DFT results

GGA-PBEsol run on H1 Na1 (space group Fm-3m) (remark: doubtful; without LO-TO splitting) finished: highest zone-center phonon frequency = 522 cm-1; vs expt.: highest zone-centre phonon = 500.3 cm⁻¹ (powder, zone-centre TO phonon)
PET-OMAD-S (machine-learned potential) run on Bi1 In1 Pt2 (space group Pmn21) (remark: doubtful: it relaxed to a cell whose proportions differ from the given one's by over 8%; without LO-TO splitting) finished: highest zone-center phonon frequency = 168 cm-1
DFT-LDA run on WMoS2Se2 (space group P-6m2) (remark: without LO-TO splitting) finished: highest zone-center phonon frequency = 462 cm-1
PET-OMAD-S (machine-learned potential) run on As2 Ga3 P1 (space group Imm2), in the In3PAs2 lattice (remark: without LO-TO splitting) finished: highest zone-center phonon frequency = 261 cm-1
DFT-LDA run on InGaAl2P4 (space group P3m1), +3% biaxial strain in the (0001) plane (remark: without LO-TO splitting) finished: highest zone-center phonon frequency = 436 cm-1
r²SCAN run on Ca1 Ga2 (space group P63/mmc), (0001) biaxial strain, ε = +1% (remark: without LO-TO splitting) finished: highest zone-center phonon frequency = 239 cm-1
GGA-PBEsol run on Ge1 Si3 (space group P3m1), (0001) biaxial strain, ε = +1.2% (remark: without LO-TO splitting) finished: highest zone-center phonon frequency = 478 cm-1; vs expt.: Si0.75Ge0.25 (diamond-type random alloy, Fd-3m): highest zone-centre phonon = 502 cm⁻¹ (film, 300 K, Raman scattering)
PET-MAD-S 1.6 (machine-learned potential) run on Ge1 Si1 (space group Pmma), +3.6% strain applied along the [001] axis (remark: without LO-TO splitting) finished: highest zone-center phonon frequency = 470 cm-1; vs expt.: Si0.5Ge0.5 (diamond-type random alloy, Fd-3m): highest zone-centre phonon = 490 cm⁻¹ (film, 300 K, Raman scattering)